formula  symmetry  system  experimental value  method  cell volume per atom [Å³/atom]
Hf2MoIn  P4/mmm, #123  at 2 GPa  -  DFT (PBEsol)  19.2
NaAuS2  Pmmm  -  -  PET-OMat-S (machine-learned potential)  23.5
B3As2Sb  Imm2, #44  +3% strain applied along the [010] axis  -  DFT (PBEsol)  15.3
CoNi2Ga3  P4/mmm, #123  at 4 GPa  -  OFR2  11.4
Ta3Cr  P4/mmm, #123  -  -  DFT (PBEsol)  16.0
In2AlGaSbAs3  Cm, #8  -  -  HSEsol+SOC  26.3
Mg3TiPd4  P4/mmm, #123  -  -  HSEsol  15.6
GeSe  Pmn21  -  GeSe (Pnma): volume = 22.91 Å³/atom (diffraction)  rVV10  24.6
BeO  Pm-3n, #223  at 10 GPa  BeO (P63mc) at ambient pressure: volume = 6.90 Å³/atom (diffraction)  DFT (PBEsol)  8.0
KHTe  P1, #1  -  -  HSE06 hybrid DFT  29.8
PtCu3  Pm-3m, #221  -  -  SCAN+rVV10  12.2
NaAlO2  I-42d, #122  -  -  M06-SX  12.1